Simulation summary

1. Ba3Lu4O9 (R3), +2.4% biaxial strain in the (10-10) plane: DFT (r2SCAN) (remark: without LO-TO splitting) highest phonon wavenumber at q = 0 (without LO–TO splitting) 655 cm-1
2. CsKH2S2 (Pm): DFT-PBEsol electron effective mass m* 0.38 m_e
3. Zn4STe3 (Amm2): DFT-PBEsol (remark: without LO-TO splitting) highest phonon wavenumber at q = 0 (without LO–TO splitting) 267 cm-1
4. strontium oxide (SrO) (P4_2/mnm): B3LYP theoretical band gap 4.04 eV [experimental value: SrO (Fm-3m): band gap 5.7 eV]
5. La2AuGe (Amm2), on the lattice of La2RhGe: DFT-PBEsol electron-phonon resistivity at 300 K 75.9 μΩ cm
6. InAl4Sb4As (R3m): DFT-PBEsol theoretical band gap 0.00 eV
7. Hg2Mg3ZnS6 (Cm): MACE-MPA-0 (machine-learned potential) heat of formation -0.88 eV atom⁻¹
8. Sn4GeS4Se6 (P3m1): optB88-vdW V/N 25.1 Å³/atom
9. alpha-tungsten diphosphide, +3% biaxial strain in the (100) plane, other dimensions held: DFT (r2SCAN) lowest optical phonon frequency at Γ (imaginary shown as negative) 119.1 cm-1
10. Sn2Ge7Si3 (P3m1): PET-OMat-S (machine-learned potential) (remark: without LO-TO splitting) highest phonon wavenumber at q = 0 (without LO–TO splitting) 428 cm-1
11. InB3P2As2 (P3m1): DFT (LDA) heat of formation -0.12 eV atom⁻¹
12. WTi4C5 (I4/m): DFT (r2SCAN) heat of formation -0.90 eV atom⁻¹